Tl2RhF6 (Fm-3m) was studied in PBEsol+DMFT, where its largest paramagnetic-state d-shell local moment at long times equals 0.038 μB, its highest instantaneous on-site magnetic moment of the d electrons equals 0.940 μB and its quasiparticle mass renormalization equals 1.009.
Within LDA, Sn2GeZnS4 (Pm) is found to have a hole effective mass m_h* harmonically averaged over directions of 1.153 mₑ.
Within GW (G0W0@r²SCAN), Rb4OsO4 (C2/m) is found to have a calculated energy gap of 2.6 eV.
NaZrPO5 (C2/c) (+2.4% biaxial strain in the (001) plane) was studied in r2SCAN, where its strong-absorption onset (α = 10 μm⁻¹) equals 5.170 eV, its R(589 nm) equals 8.267 %, its 589 nm refractive index equals 1.807, its k at 589 nm equals 0.000, its 193 nm refractive index equals 1.543 and its k at 193 nm equals 0.909.
C6H10S2 (P21/c) (-0.75% biaxial strain in the (001) plane) was studied in PET-OMAD-S+D3(BJ) (machine-learned potential), where its average volume per atom equals 10 Å^3/atom.
Within HSEsol, CaAl2S4 (I422) is found to have a calculated lowest direct bandgap of 4.651 eV. Experiment gives CaAl2S4 (Fddd) a band gap of 4.83 eV (single crystal, 13 K, optical absorption).
CoPd5 (Amm2) was studied in HSE06 (remark: doubtful: it includes the strain energy of another functional's geometry), where its formation enthalpy equals -0.2 eV atom⁻¹.
CsO2Cl (Cmcm) (-3% biaxial strain in the (100) plane) was studied in r2SCAN, where its average volume per atom equals 22 Å^3/atom.
WAu5Pd2 (Fmmm) was studied in PBEsol, where its theoretical density equals 17.77 g/cm³, its mean distance to the closest neighbouring atom equals 2.711 Å, its lattice constant a equals 5.904 Å, its unit cell dimension b equals 7.956 Å, its lattice parameter c equals 10.99 Å and its average nearest-neighbor distance at the 12-coordinate Au site equals 2.842 Å.
Within PBEsol, Na2Hg2AsP (P-4m2) is found to have a formation enthalpy of -0.2 eV atom⁻¹.
Co2Ni (C2/m) was studied in optPBE-vdW, where its calculated energy gap equals 0.0 eV.
USn3 (Pm-3m) was studied in PBEsol (remark: not the ground state; doubtful), where its spin polarisation near the Fermi level equals 47.90 % and its maximum local spin moment equals 1.235 μB.